{"formula": "cubic Laves phase CaPd₂", "xc": "r2SCAN meta-GGA", "room-temperature resistivity [uOhm cm]": 21}
{"formula": "BaHO₃P", "sg": "No. 160", "xc": "r2SCAN meta-GGA", "high-frequency dielectric constant ε∞": 2.87}
{"formula": "BiO₃Rh", "sg": "No. 62", "case": "temperature: 300", "xc": "Boltzmann equation in r2SCAN", "mode-averaged phonon linewidth normalized by frequency at 300 K with the r2SCAN meta-GGA [%]": 11.5}
{"formula": "Ga₃O₆Sc", "sg": "No. 33", "xc": "r2SCAN meta-GGA", "mean atomic volume [Å^3/atom]": 11}
{"formula": "Cl₂Pu", "sg": "No. 136", "xc": "r2SCAN+rVV10", "mass per unit volume [g cm⁻³]": 5.76, "E_hull (compound itself excluded from the hull) [meV per atom]": 99, "cohesive energy [eV per atom]": 4.35}
{"formula": "Zn7Se5Br4", "sg": "I-4m2", "xc": "r2SCAN+rVV10", "formation energy from the elements [eV per atom]": -0.9}
{"formula": "half-Heusler BiMgNi", "sg": "No. 216", "xc": "r2SCAN+rVV10", "solar absorption efficiency of a flat surface [%]": 45, "plasmonic FOM (−Re ε/Im ε) at 250 nm": 0.00, "second-highest principal plasma energy divided by the highest": 1}
{"formula": "CaIn₄Ni", "sg": "No. 63", "xc": "r2SCAN meta-GGA", "bandwidth of hyperbolic dispersion [eV]": 0.00, "CIELAB chroma": 2, "lightness index L*": 84, "CIE a*": 1, "b* color value (+ yellow, − blue)": 2, "smallest principal plasma frequency ħω_p [eV]": 4.20}
{"formula": "Ca(N3)2", "sg": "Ccce", "xc": "HSE06 hybrid DFT", "computed direct band gap [eV]": 4.36}
{"formula": "BiHRh₃", "sg": "No. 221", "xc": "isotropic Eliashberg theory in r2SCAN", "isotropic Eliashberg Tc (r2SCAN) [K]": 0.6}
{"formula": "CCdTi₂ MAX phase", "xc": "r2SCAN meta-GGA", "formation energy from the elements [eV per atom]": -0.6}
{"formula": "chalcopyrite P₂SiZn", "xc": "DD-RSH-CAM with spin-orbit coupling", "computed smallest vertical gap relative to the band gap Eg, both from DD-RSH-CAM [eV]": 0.00}
{"formula": "AuNaTe", "sg": "No. 62", "xc": "r2SCAN meta-GGA", "mass per unit volume [g cm⁻³]": 6.54, "E_hull (compound itself excluded from the hull) [meV per atom]": 14, "cohesive energy [eV per atom]": 2.87}
{"formula": "H₃LiMg", "sg": "No. 146", "xc": "G₀W₀@r2SCAN", "smallest direct quasiparticle gap from G0W0 on top of r2SCAN [eV]": 6.63, "Eg,dir − Eg (G0W0 on r2SCAN) [eV]": 0.96}
{"formula": "matlockite-type SrBrF", "sg": "P4/nmm", "xc": "r2SCAN, Reuss's bound at 300 K", "r2SCAN Reuss-averaged bulk modulus at 300 K [GPa]": 31, "expt.": "bulk modulus = 52 GPa"}
{"formula": "BaMo₃S₃", "sg": "No. 176", "xc": "r2SCAN+rVV10", "net magnetization [Bohr magnetons per atom]": 0.0}